orthorhombic bismuth indate (BiInO3) (Pna2_1, orthorhombic) (-1.2% biaxial strain in the (001) plane) was studied in DFT-HSE06, where its theoretical E_g equals 4.14 eV.
Within DFT-r2SCAN, monoclinic intermetallic ZrTiW4Mo6 (C2/m, monoclinic) (remark: without LO-TO splitting) is found to have a highest optical phonon frequency at Γ of 290 1/cm.
tetragonal nickel monosilicide (NiSi) (P4/nmm, tetragonal) was studied in DFT-HSE06 (remark: without LO-TO splitting), where its highest optical phonon frequency at Γ equals 421 1/cm. Experimentally, NiSi (Pnma) has a highest zone-centre phonon of 398 cm⁻¹ (film, Raman scattering at room temperature).
Within HISS, hexagonal tricobalt nitride (-2.25% biaxial strain in the (11-20) plane, other dimensions held) (remark: doubtful: the cell isn't fully relaxed) is found to have a theoretical E_g of 0.00 eV.
Within DFT-PBEsol, cubic intermetallic CoAl2 (Fm-3m, cubic) is found to have a formation energy from the elements of -0.28 eV per atom.
Within DFT-HSE06, monoclinic Sr2GeS4 (P2_1/m, monoclinic) is found to have a formation energy from the elements of -1.55 eV per atom.
Within SG4, Sc2CuIn (P4/mmm) (on the lattice of Sc2AuIn) is found to have an electronic DOS in a window of about ±0.2 eV centered on the Fermi energy of 0.884 states/eV per atom and an average v_F of 2.994 10⁵ m/s.
K2HgBr3Cl (Cm) was studied in DFT-r2SCAN (remark: doubtful), where its hole effective mass (harmonic mean over directions) equals 1.408 m_0.